First-principles data

* YPd4Ga8 (I4/mmm, tetragonal): PET-OMat-S (machine-learned potential) elastic stiffness coefficient c44 35.63 GPa, Voigt-Reuss-Hill Poisson ratio ν_VRH 0.330
* Ge6S3SeTe2 (P1, triclinic), neutral Se_Te center (site 1 of 2), 24-atom cell, from the pure elements: DFT-LDA (remark: doubtful: it includes the strain energy of another functional's geometry) E_f -0.33 eV
* SrB2S4 (R-3, rhombohedral), P_S center (2-fold site), 1 in 24: GGA-PBEsol energy of substitution 2.42 eV
* Co4NiAl5(110) surface (P4/mmm, tetragonal), 4.0 Å film: GGA-PBEsol work function φ 4.83 eV
* MgAlB4 (P6/mmm, hexagonal), In_Mg center, 1 in 4: PET-MAD-S 1.6 (machine-learned potential) energy of substitution 2.77 eV
* Hf3GeO8 (I-42m, tetragonal), Lu_Hf center (8-fold site), 1 in 12: rVV10 (remark: doubtful: it includes the strain energy of another functional's geometry) energy of substitution 2.41 eV
* Ca2ScPd3, (101)-cut slab, about 10 Å thick (on the ordered crystal's own axes), with Sr for the outermost Ca: GGA-PBEsol mean nearest-neighbour distance 2.767 Å, separation of the outermost nuclei along the surface normal 8.618 Å, nearest-neighbour distance from a substitution site to the rest of the slab 2.902 Å
* Sc3InN4(010) surface (Pmmn, orthorhombic), 11.3 Å film: GGA-PBEsol surface energy per unit area 1.18 J/m2
* Pt2TeSe (P-6m2, hexagonal): mBEEF mean density of states in a window of roughly ±0.4 eV centred on E_F 0.524 states/eV per atom, alloy formation enthalpy from the P63/mmc parent compounds PtTe and PtSe 1.288 meV per atom
* Mg2TiAu3 (P4/mmm): r²SCAN V/N 17.3 Å^3/atom
* Cu2InAlTe4(100) surface (I-42m, tetragonal), 12.2 Å film: HISS calculated E_gap 1.62 eV
* InSn2Se4(110) surface (I-42d, tetragonal), 7.0 Å film: MS-B86bl (remark: doubtful: it includes the strain energy of another functional's geometry) surface energy per unit area 0.20 J/m2
* CaMg5Se6(010) surface (C2/m, monoclinic), 11.7 Å film: HISS+SOC ionization energy 5.95 eV
* BaMgAu2Zn, (100)-cut slab, about 9 Å thick, with Pd for the outermost Au: r²SCAN mean density of states in a window of roughly ±0.2 eV centred on E_F 0.430 states/eV per atom
* In2AlPAs2 (I-4m2, tetragonal): SCAN+rVV10 (remark: doubtful: it includes the strain energy of another functional's geometry) formation energy per atom -0.39 eV/atom
* LiRuF6 (P312): HSE calculated maximum bandgap in the neighbourhood of the Fermi energy 3.428 eV, calculated energy gap between occupied and unoccupied states 3.428 eV, largest atomic spin magnetic moment 2.279 μB
* MgCuAgGeO4 (I-4, tetragonal): rSCAN mean density of states in a window of roughly ±0.4 eV centred on E_F 0.586 states/eV per atom
* Sc2Se3(010) surface (Fddd, orthorhombic), 5.4 Å film: HSE electron affinity χ 3.77 eV
* VNiSi (P3m1, trigonal), Ga_Si center (next to 4 Ni and 6 V), 1 in 12: r²SCAN mean density of states in a window of roughly ±0.4 eV centred on E_F 0.568 states/eV per atom, near-E_F spin polarization -0.39 %, total magnetization of the cell 7.584 μB, largest atomic spin magnetic moment 1.092 μB
* CaLa6Te8 (I4/mmm, tetragonal), neutral H_i center, 30-atom cell: mBEEF (remark: doubtful) mean density of states in a window of roughly ±0.4 eV centred on E_F 0.463 states/eV per atom
* YNi3Cu2 (P6/mmm, hexagonal), Al_Ni center, 1 in 18: GGA-PBEsol mean density of states in a window of roughly ±0.4 eV centred on E_F 0.726 states/eV per atom
* MgZnSeTe (R3m, rhombohedral), neutral V_Zn center, 28-atom cell: GGA-PBEsol (remark: doubtful) total magnetization of the cell 0.180 μB, largest atomic spin magnetic moment 0.030 μB
* Sr2MnZnO2S2 (Cm), Ga substituting for Zn, 1 in 4: PBEsol+DMFT largest long-lived d-shell local moment in the paramagnetic state 4.774 μB, instantaneous d-shell moment (maximum over sites) 4.798 μB
* LaPtPdIn (R3m, rhombohedral): GGA-PBEsol mean density of states in a window of roughly ±0.2 eV centred on E_F 0.507 states/eV per atom, average band velocity magnitude at E_F 5.631 10⁵ m/s, shear modulus (VRH average) 34.28 GPa, VRH-averaged elastic modulus E 91.38 GPa, elastic stiffness coefficient c11 163.4 GPa, elastic stiffness coefficient c12 86.14 GPa
* Ga2Al3N5(001) surface (C2/m, monoclinic), 9.2 Å film: GGA-PBEsol calculated E_g (direct) 2.110 eV; vs measured: Al0.6Ga0.4N (alloy, wurtzite, P63mc): band gap = 4.72 eV (film, 295 K, optical transmission)
* K4BeAs2 (R-3m, rhombohedral), Te_As center, 1 in 8: r²SCAN energy of substitution 0.15 eV
* Ga4BiSb3S8 (R-3m): r²SCAN V/N 22.6 Å^3/atom
* LaYBi(100) surface (P4/nmm, tetragonal), 11.5 Å film: r²SCAN surface energy per unit area 0.95 J/m2
* Ni8Ga2Sb(001) surface (C2/m, monoclinic), 16.4 Å film: GGA-PBEsol surface energy per unit area 2.19 J/m2
* Ga5AlSn (P4/mmm, tetragonal), neutral Ga_Sn center, 28-atom cell: r2SCAN+SOC mean density of states in a window of roughly ±0.4 eV centred on E_F 0.374 states/eV per atom
* CdGa2GeN4 (I-42m, tetragonal): r²SCAN (remark: doubtful) directionally averaged hole effective mass (harmonic mean) 0.406 m_0
* rock-salt YSe(001) surface (Fm-3m, cubic), 14.2 Å film: GGA-PBEsol work function φ 2.77 eV